Calculated properties

When RbH₂PO₄ in No. 122 is calculated with r2SCAN+rVV10, the volume is 13 Å^3/atom. In experiments on RbH2PO4 (Fdd2), the volume is 13.04 Å³/atom (diffraction).

We ran LDA on rock-salt EuO and found that its effective isotropic shear modulus μ is 78.1 GPa, its isotropic Young's modulus is 195 GPa, its ν (polycrystalline) is 0.246, its C11 is 276 GPa, its C12 is 53.5 GPa and its C13 is 53.5 GPa. When it is measured, the C11 is 190 GPa (ultrasonic velocity) and the C12 is 42.5 GPa (single crystal, 78 K, ultrasonic velocities).

When Na₇Co₂O₆ in No. 15 is calculated with HSEsol, the ΔE_f is -1.4 eV atom⁻¹.

When EuAuSb in No. 194 is calculated with RPBE, the ΔE_f is -0.9 eV atom⁻¹.